With r2SCAN+U+rVV10, we obtain for Ti3VO8 [C222] an atomic volume of 11.3 Å³ per atom. With HSE06+D3, we obtain for Bi2OS2 [P4/nmm] an atomic volume of 20.8 Å³ per atom. With r2SCAN+D4, we obtain for LiSb2Te4 [R-3m] an atomic volume of 30.0 Å³ per atom. With r2SCAN+rVV10, we obtain for PbZr2O2 [I4/mmm] an atomic volume of 16.1 Å³ per atom. With DFT-r2SCAN, we obtain for CrAlSi [I4mm] an atomic volume of 12.7 Å³ per atom. When KGdPdO3 (C2/m) is measured, the volume is 15.04 Å³/atom (294 K, diffraction). Calculations on KGdPdO3 [C2/m] with DFT-r2SCAN yield an atomic volume of 15.1 Å³ per atom. Calculations on chalcopyrite MgSnAs2 [I-42d] with r2SCAN+rVV10 yield an atomic volume of 27.3 Å³ per atom. With DFT-r2SCAN, we obtain for Na4SeO5 [P-1] an atomic volume of 12.1 Å³ per atom. With DFT-r2SCAN, we obtain for Mn3Co4Al [I4/mmm] an atomic volume of 11.4 Å³ per atom. With rev-vdW-DF2, we obtain for (SF6)7(SeF6) [Im-3m] an atomic volume of 14.5 Å³ per atom. With DFT-r2SCAN, we obtain for Ba12V4O19 [P4/m] an atomic volume of 17.9 Å³ per atom. With r2SCAN+U, we obtain for Lu16Cu15CoO48 [P-1] an atomic volume of 10.8 Å³ per atom. Calculations on CaAl2Se4 [Cccm] with DFT-HSE06 yield an atomic volume of 25.4 Å³ per atom. With DFT-r2SCAN, we obtain for KZnScS3 [Cmcm] an atomic volume of 22.6 Å³ per atom. Calculations on MnGe [P4/mmm] with DFT-r2SCAN yield an atomic volume of 15.2 Å³ per atom. Calculations on Sr4MgFe3O12 [Im-3m] with DFT-r2SCAN yield an atomic volume of 11.3 Å³ per atom. With r2SCAN+rVV10, we obtain for BaInSb [Pnma] an atomic volume of 36.1 Å³ per atom. As measured, K2Te2 (P63/mmc) has a volume of 42.70 Å³/atom (diffraction). Calculations on K2Te2 [P63/mmc] with DFT-r2SCAN yield an atomic volume of 42.0 Å³ per atom. With DFT-r2SCAN, we obtain for TaVC [P21/m] an atomic volume of 12.4 Å³ per atom. In the lab, ZrO2 (P21/c) shows a volume of 11.88 Å³/atom (diffraction). With r2SCAN0, we obtain for orthorhombic-I ZrO2 [Pbca] an atomic volume of 11.1 Å³ per atom. With DFT-r2SCAN, we obtain for IrPt7 [Fm-3m] an atomic volume of 15.1 Å³ per atom. Calculations on Zr4PdCu3 [Cm] with DFT-r2SCAN yield an atomic volume of 17.8 Å³ per atom. With r2SCANh, we obtain for Ba2Y2O5 [C2/m] an atomic volume of 17.3 Å³ per atom. Calculations on In4SnSe8 [R3m] with r2SCAN+rVV10 yield an atomic volume of 26.9 Å³ per atom. As measured, LaGa2 (P6/mmm) has a volume of 23.72 Å³/atom (293 K, diffraction). With DFT-r2SCAN, we obtain for LaGa2 [P6/mmm] (treated as non-magnetic) an atomic volume of 23.9 Å³ per atom. In experiments on Bi2Ti4O11 (C2/m), the volume is 12.24 Å³/atom (diffraction). Calculations on beta-Bi2Ti4O11 with HSE06+D3 yield an atomic volume of 11.8 Å³ per atom. With DFT-HSE06, we obtain for Ba3SnO5 [P4/ncc] an atomic volume of 19.9 Å³ per atom. Calculations on NdPdZn [P-62m] with DFT-r2SCAN yield an atomic volume of 20.8 Å³ per atom. Calculations on Ba2CuScO4 [P4/mmm] with DFT-r2SCAN yield an atomic volume of 17.0 Å³ per atom. Calculations on PuNi2Ga [P63/mmc] with DFT-r2SCAN yield an atomic volume of 16.5 Å³ per atom. With r2SCAN+rVV10, we obtain for RhInSb [Cmce] an atomic volume of 20.4 Å³ per atom. With DFT-r2SCAN, we obtain for CaPtCu4 [Cmmm] an atomic volume of 15.2 Å³ per atom.